Q: What does r²SCAN give for Ag5 Zn3 in Amm2?
A: The volume per atom is 16 Å³/atom.

Task: estimate the BLYP+D3(BJ) result for As2 In3 Sb1 in Cmc21.
Answer: volume per atom 31 Å³/atom

Task: estimate the SevenNet-l3i5 (machine-learned potential) result for Lu1 Mg8 Rb2 Sb8 Y1 in C2/m.
Answer: volume per atom 30 Å³/atom

Q: What does r²SCAN give for GaAs (gallium arsenide)?
A: The volume per atom is 23 Å³/atom.
Experimentally, it has a volume of 22.59 Å³/atom (diffraction).

Q: What does MACE-MPA-0 (machine-learned potential) give for Al1 C2 Ga1 Mn6 in Fm-3m?
A: The volume per atom is 11 Å³/atom.

Task: estimate the SevenNet-l3i5 (machine-learned potential) result for Ba1 Hg3 Sr2 in P-3m1.
Answer: volume per atom 34 Å³/atom

Q: What does AM05 give for SeS (selenium monosulfide) in P4/mmm?
A: The volume per atom is 19 Å³/atom.

Task: estimate the LAK result for Al4 As5 Ga1 in Cm.
Answer: volume per atom 24 Å³/atom